First-principles data

rhombohedral aluminum selenide (Al₂Se₃) (space group R3̄c, no. 167); DFT-HSE06; volume: 20.4 A^3/atom [expt.: Al2Se3 (Cc): volume 24.63 Å³/atom (diffraction)]
tetragonal AgAl (space group P4₂/mmc, no. 131); EAM (force field) (remark: doubtful: it relaxed to a cell whose proportions differ from the given one's by over 8%); volume: 16.7 A^3/atom [expt.: AgAl (R-3m): volume 17.18 Å³/atom (diffraction)]
MoPd2Au2 (space group P-3m1); EAM (force field); volume: 16.2 A^3/atom
NiAs-type scandium monotelluride (space group P6₃/mmc, no. 194), (112̄0) biaxial strain, ε = +2%; HISS; volume: 26.0 A^3/atom
hexagonal CuLaO₂ (space group P6₃/mmc, no. 194), (0001) biaxial strain, ε = -0.5%; PBEsol+D3(BJ); volume: 17.2 A^3/atom [expt.: unstrained CuLaO2 (R-3m): volume 18.10 Å³/atom (diffraction)]
BaPbTi2O6 (space group P4mm); DFT-r2SCAN; volume: 12.7 A^3/atom
cubic Cd₄O₃Se (space group P4̄3m, no. 215); DFT-PBEsol; volume: 18.7 A^3/atom
rhombohedral Au₂SbSi (space group R3̄m, no. 166); DFT-r2SCAN; volume: 20.2 A^3/atom
orthorhombic BiKO₆Ti₂ (space group Pmm2, no. 25); DFT-PBEsol; volume: 12.8 A^3/atom
HP3-silicon disulfide; DFT (LDA); volume: 20.7 A^3/atom [expt.: volume 21.34 Å³/atom (diffraction)]
zinc-blende indium antimonide (space group F4̄3m, no. 216); PET-OMat-S (machine-learned potential); volume: 36.5 A^3/atom [expt.: volume 34.12 Å³/atom (diffraction)]
rhombohedral Cu₂MgTe₂ (space group R3̄m, no. 166); DFT-PBEsol; volume: 21.5 A^3/atom